DFT results

[GGA-PBEsol] orthorhombic Ta6W5Mo (Immm), (010) slab, film thickness 20.4 Å: surface energy per unit area = 3.13 J/m2
[GGA-PBEsol] tetragonal PdCu2Au4 (P4/mmm): electronic density of states near the Fermi level (within about 0.4 eV) = 0.298 states/eV per atom, energy of mixing ΔE_mix (reference states: PdAu6 and PdCu6, both in space group P4/mmm) = -59.09 meV/atom
[r²SCAN] CaIrO3 (Cmcm) (remark: doubtful): magnetic moment = 0.19 μB/atom; vs measured: saturation moment per atom 0.008 μB (polycrystal, 5 K, SQUID magnetometry)
[optB88-vdW] monoclinic TlNbOBr4 (C2), isolated sheet, 2 ML: calculated E_g (direct) = 1.428 eV
[GGA-PBEsol] monoclinic Cu2CdSnSTe3 (Cm), substitutional bismuth impurity at the tellurium site (BiTe) (site 2 of 2), substitution level 1/12: electronic density of states near the Fermi level (within about 0.4 eV) = 0.223 states/eV per atom
[HISS] trigonal BaCo2F6 (P-31m), (11-20) slab, film thickness 8.0 Å: magnetic moment = 0.67 μB/atom
[GGA-PBEsol] hexagonal SrPtZn (P-62m), (10-10) slab, film thickness 12.5 Å: surface energy per unit area = 0.90 J/m2
[BEEF-vdW] monoclinic Ru3CuAl6 (C2), substitutional iron impurity at the copper site (FeCu), substitution level 1/4 (remark: doubtful: it includes the strain energy of another functional's geometry): substitution energy E_sub = -0.69 eV
[r2SCAN+D3(BJ)] rhombohedral Cs2Cu3HfF12 (R-3m), neutral native fluorine interstitial (F_i), 36-atom host supercell (remark: not the ground state): total magnetic moment per cell = 7 Bohr magnetons, maximum site-projected spin moment = 0.998 Bohr magnetons
[PBEsol+DMFT] Hf5Si3 (P63/mcm), Fe substituting for Si, 8.33% Fe: long-time d-shell moment in the paramagnet (maximum over sites) = 0.884 Bohr magnetons, maximum short-time (τ = 0) d-shell moment = 2.006 Bohr magnetons
[GGA-PBEsol] cubic Rb2NaAsF6 (Fm-3m): lattice constant a = 8.648 Å
[r2SCAN+SOC] La4Zn2In (R-3m): formation enthalpy = -0.31 eV per atom
[r²SCAN] orthorhombic Pt5Cu (Cmmm): electronic density of states near the Fermi level (within about 0.2 eV) = 0.957 states/eV per atom
[r²SCAN] monoclinic GaAl4P2Sb3 (Cm), substitutional selenium impurity at the antimony site (SeSb) (next to 2 Al and 2 Ga), substitution level 1/9: lattice constant a = 7.199 Å, lattice parameter b = 20.62 Å, cell parameter along the c axis = 4.146 Å, average distance from the dopant site to its 4 nearest neighbors = 2.601 Å, change in average atomic volume = -1.312 %
[r2SCAN+SOC] tetragonal Ta7Nb (I4/mmm), (100) slab, film thickness 4.6 Å: work function φ = 4.65 eV
[GGA-PBEsol] orthorhombic CaAuInGa (Cmc2_1), (110) slab, film thickness 8.3 Å (remark: doubtful): electronic density of states near the Fermi level (within about 0.2 eV) = 0.443 states/eV per atom
[HSEsol] trigonal Fe2Co2PtNi (P-3m1), (10-10) slab, film thickness 10.5 Å (remark: doubtful: it includes the strain energy of another functional's geometry): surface energy per unit area = 2.27 J/m2
[MACE-MPA-0 (machine-learned potential)] monoclinic Hf5CN4 (C2/m), (100) slab, film thickness 4.6 Å: surface energy per unit area = 2.56 J/m2
[r²SCAN] rhombohedral Ti4Co3 (R-3), substitutional hafnium impurity at the titanium site (HfTi) (next to 7 Co and 7 Ti), substitution level 1/16: substitution energy E_sub = 0.19 eV
[GGA-PBEsol] SnPb3Se2Te2 (Imm2): reflectance R at λ = 589 nm = 69.17 %, n at 589 nm = 5.167, extinction coefficient at 589 nm = 5.387, n at 193 nm = 1.409, extinction coefficient at 193 nm = 1.746
[HSE12s] MgZrZn2, film, in (110) orientation,, approx. thickness 12 Å, Li instead of the outermost Mg: work function φ = 4.22 eV
[EV93] orthorhombic Ca2PdAgP2 (Amm2): electronic density of states near the Fermi level (within about 0.4 eV) = 0.283 states/eV per atom
[GGA-PBEsol] rhombohedral LiSr3TaO6 (R-3c), substitutional cadmium impurity at the lithium site (CdLi), substitution level 1/4: total magnetic moment per cell = 0.999 Bohr magnetons, maximum site-projected spin moment = 0.201 Bohr magnetons
[r2SCAN+SOC] Nb2C (P-3m1), Sb substituting for Nb, 1 in 18 (remark: doubtful: it includes the strain energy of another functional's geometry): substitution energy E_sub = 3.08 eV